Simulation summary

compound & space group & case & functional & result & measured \\
\hline
tetragonal zirconium oxysulfide & - & compare: structure & DFT-LDA & volume in LDA 13.15 Å³ per atom; formation energy in LDA -2.811 eV per atom & ZrOS (P213): volume = 15.40 Å³/atom (diffraction) \\
orthorhombic AlNi$_2$BiO$_6$ & Imma & - & r2SCAN+U+rVV10 & largest atomic moment 1.69 μB; magnetisation 0.20 T; lead of parallel spins over the best other order -3 meV per magnetic atom & - \\